DFT results

When the strontium hafnium selenide SrHf20Se12 in #166 is calculated with r²SCAN, the bulk elastic modulus is 118 GPa. When Gd2Sn2O7 in Fd-3m is calculated with r²SCAN, the bulk elastic modulus is 185 GPa. In the lab, it shows a bulk modulus of 192.8 GPa (powder, ultrasonic resonance).